Computed values

## TaMo2 in I4/mmm
DFT-PBEsol results
atomic volume: 16.0 Å3/atom

## Mg3ZnO4 in Pm-3m
DFT-PBE results
atomic volume: 9.7 Å3/atom

## PbHfO2S in P4/mmm
DFT-PBE results
atomic volume: 17.7 Å3/atom

## Cu2ZnSnS3Se in P1, +1.2% [010] uniaxial strain
DFT-PBEsol results
atomic volume: 20.3 Å3/atom

## IrGe in Pnma, +1% biaxial strain in the (001) plane
DFT-PBEsol results
atomic volume: 15.6 Å3/atom
experiment: unstrained IrGe (Pnma): volume = 15.37 Å³/atom (diffraction)

## YTiFe11C in Imm2
DFT-PBE results
atomic volume: 12.5 Å3/atom

## SrPbNb2O6 in P4/mmm
PET-MAD-S 1.6 (machine-learned potential) results
atomic volume: 13.3 Å3/atom

## FePt3Ni2 in P2/m, under biaxial strain of -0.8% in the (001) plane
PET-OMat-S (machine-learned potential) results
atomic volume: 13.1 Å3/atom

## Au4PF in P-43m
PBE+D3(BJ) results
atomic volume: 22.5 Å3/atom

## chalcopyrite CdSnSb2, under biaxial strain of -1.5% in the (001) plane
DFT-r2SCAN results
atomic volume: 34.6 Å3/atom

## HfZr3O8 in C2/m
PET-OMAD-S (machine-learned potential) results
atomic volume: 10.7 Å3/atom

## SnGe3O8 in Immm
rigid-ion Morse (force field) results
atomic volume: 10.0 Å3/atom

## PtNiSi2 in P4mm
PET-OMat-S (machine-learned potential) results
atomic volume: 13.3 Å3/atom

## Fe4O3S3 in R32, at 5 GPa
PET-OMat-S (machine-learned potential) results
remark: not the ground state
atomic volume: 13.7 Å3/atom

## cubic barium stannate in Pm-3m
PW91 results
atomic volume: 14.7 Å3/atom
experiment: volume = 13.87 Å³/atom (diffraction)

## WSiC2 in P63mc, -4.5% [0001] uniaxial strain
MACE-MPA-0 (machine-learned potential) results
atomic volume: 11.6 Å3/atom

## Fe2PtPd in Pmmm
DFT-PBEsol results
atomic volume: 13.4 Å3/atom

## Na3As-type sodium antimonide, under biaxial strain of +2.4% in the (11-20) plane
revPBE results
atomic volume: 32.4 Å3/atom
experiment: unstrained Na3Sb (P63/mmc): volume = 29.48 Å³/atom (diffraction)

## hcp rhodium
DFT-PBEsol results
atomic volume: 13.5 Å3/atom
experiment: Rh (Fm-3m): volume = 13.75 Å³/atom (diffraction)

## CuCrHfSe4 in P2/m, +1% [001] uniaxial strain
DFT-PBEsol results
atomic volume: 19.6 Å3/atom

## CuZnTlSb2 in Pmmm
PET-MAD-S 1.6 (machine-learned potential) results
atomic volume: 25.2 Å3/atom

## D03 Mn3Ga
PET-OMat-S (machine-learned potential) results
remark: not the ground state
atomic volume: 12.1 Å3/atom

## HfZrN2 in P-6m2, under biaxial strain of +2.4% in the (0001) plane
LAK results
atomic volume: 12.6 Å3/atom

## Ga2GeSiO7 in Cm
AM05 results
atomic volume: 11.1 Å3/atom